Calculated properties

## Hf5Co4Ni (P4/mmm)
r2SCAN+rVV10 results
calculated energy gap: 0.0 eV

## 8H-SiC
HSE06@PBE results
calculated energy gap: 2.7 eV
observed: band gap = 2.86 eV (8H, indirect, exciton gap)

## GaY5N6 (Amm2)
DFT-r2SCAN results
calculated energy gap: 1.1 eV

## La2S2Te (I4/mmm)
DFT-PBEsol results
calculated energy gap: 1.1 eV

## TlAlPAs (R3m)
DFT-r2SCAN results
remark: doubtful: the gap is so narrow that the bands may be crossed or inverted
calculated energy gap: 0.0 eV

## Ca3BiNbO7 (I4mm), on the lattice of Ca3BiVO7
DFT-PBE results
calculated energy gap: 0.0 eV

## NbAs (P63/mmc)
DFT-PBE results
calculated energy gap: 0.0 eV
observed: NbAs (I41md): band gap = 0 eV (metallic, no gap)

## wurtzite ZnTe (P63mc)
DFT-PBEsol results
calculated energy gap: 1.0 eV
observed: ZnTe (P63mc): band gap = 2.3 eV (nanostructure, micro-photoluminescence of single nanowires at room temperature)

## Mo2Re2ZnAl (Cm)
DFT-PBE results
calculated energy gap: 0.0 eV

## In2TlAlSb4 (P-4m2)
DFT-PBEsol results
calculated energy gap: 0.0 eV

## orthorhombic LaYO3 (Pnma), started as Pnma
HSE06@PBE results
calculated energy gap: 7.2 eV

## Pb2GaBiO6 (P4/mmm)
WC results
calculated energy gap: 0.0 eV

## Sn3MgO4 (P4mm)
HSE06@PBE results
calculated energy gap: 1.5 eV

## Si2CN4 (Aea2), +2.4% biaxial strain in the (001) plane, other dimensions held
PW91 results
calculated energy gap: 4.1 eV

## ordered Al0.5In0.5BSb2 (P-4m2), +2% biaxial strain in the (110) plane
DFT-PBE results
calculated energy gap: 0.0 eV

## Li2O (Fm-3m)
GW (G₀W₀@LDA) results
calculated energy gap: 7.8 eV
observed: band gap = 8.0 eV (single crystal)